Simulation summary

r²SCAN+rVV10 run on c-boron nitride finished: calculated smallest valence-to-conduction band separation at the same k-point = 9.59 eV; vs experiment: BN (hexagonal (layered), P63/mmc): smallest direct gap = 6.42 eV (film, 300 K, photocurrent excitation spectroscopy)
HSE run on NaAgMgSiO4 (Pc) finished: calculated band gap E_g = 3.38 eV
r²SCAN run on VFe7Co4 (Immm) finished: V/N = 11.6 A^3/atom
r²SCAN+rVV10 run on Cu3Sn4I (C2/m) finished: calculated density = 7.32 g/cc, cohesive energy E_c = 3.44 eV atom⁻¹, N(E_F) = 0.364 per eV per atom